Calculated properties

We ran DFT-LDA on trigonal AlCo2Si2 (space group No. 164) and found that its incompressibility is 201 GPa.
When TaNb2Cr2N5 (space group Imm2) is calculated with PET-OMat-S (machine-learned potential), the volume is 10.1 Å3/atom.
When tetragonal ordered Ba2.5Sr0.5LaIn4 (space group No. 139) (+2% isotropic strain within the (100) plane) is calculated with DFT (PBEsol), the DOS within ~0.4 eV of E_F is 0.746 states/eV per atom, the elastic strain energy is 6.332 meV atom⁻¹ and the avg. in-plane stress (+ = tension) is 1.410 GPa.
We ran DFT (PBEsol) on monoclinic ordered BaCd2Si1.5Ge0.5O7 (space group No. 6) and found that its computed bandgap is 2.43 eV.
When tetragonal BiAgNa2S4 (space group No. 112) (P-4 configuration, 67% heteroatomic pairs) is calculated with GAM (remark: doubtful: it includes the strain energy of another functional's geometry), the energy relative to the I-4 ordering is 29.71 meV atom⁻¹.
We ran r2SCAN+D3(BJ) on HfGeSeTe3 (space group Cmc21) (at 4 GPa) and found that its a is 3.861 Å, its b lattice parameter is 15.42 Å, its unit-cell edge length c is 10.36 Å, its mass per unit volume is 7.676 g/cm^3, its mean nearest-neighbour distance is 2.635 Å and its minimum distance from Hf to its nearest neighbors is 2.732 Å.
We ran r2SCAN meta-GGA on LaCuSb2O7Cl (space group P4/mmm) (at 3 GPa) and found that its volume is 14.4 Å3/atom.
When MgZn3Te4 (space group P-43m) is calculated with r2SCAN+SOC, the E_form is -0.66 eV/atom.
We ran PET-OMat-S (machine-learned potential) on trigonal MoNbN2 (space group No. 164) and found that its G_H is 192.6 GPa, its Young's modulus E in the Hill approximation is 481.1 GPa, its C11 is 492.5 GPa, its C12 is 202.5 GPa, its C13 is 202.2 GPa and its C33 is 713.9 GPa.
When monoclinic CH8AsN3O4 (space group No. 14) (under 8 GPa pressure) is calculated with HSE06+D3, the volume is 7.4 Å3/atom. As measured, CH8AsN3O4 (P21/c) at ambient pressure has a volume of 9.58 Å³/atom (295 K, diffraction).
We ran PBE0@PBE on monoclinic AlBiB2O6 (space group No. 5) (shear strain of +2.25% between the [100] and [010] directions) and found that its computed E_g^dir is 6.694 eV.
When rhombohedral nickelous oxide (space group No. 166) (uniaxial strain ε = +0.75% along [1-100]) is calculated with TM, the largest atomic spin magnetic moment is 1.462 μ_B. Measurements on unstrained NiO (rhombohedral, R-3m) find an ordered moment of 2 μB (for Ni, neutron diffraction).
When orthorhombic Sn6CuLa2 (space group No. 38) is calculated with r2SCAN meta-GGA, the maximum distance from Cu to its first-shell neighbors is 2.636 Å.
When orthorhombic Ga6P4SbAs (space group No. 21) (using the In6P4SbAs cell parameters) is calculated with PET-OMAD-S (machine-learned potential), the G_H is 29.73 GPa, the Young's modulus E in the Hill approximation is 60.74 GPa, the isotropic Poisson ratio (VRH) is 0.021, the longitudinal wave velocity of the polycrystalline aggregate is 4.025 km s⁻¹, the transverse sound velocity v_t of the polycrystalline aggregate is 2.815 km s⁻¹ and the θ_D^el is 302.5 K.
When rhombohedral Zn5MgS4Te2 (space group No. 146) is calculated with HSE06 hybrid DFT, the E_form is -0.89 eV/atom.
When orthorhombic Y4As3Bi (space group No. 65) is calculated with HSE06 hybrid DFT, the computed bandgap is 0.00 eV.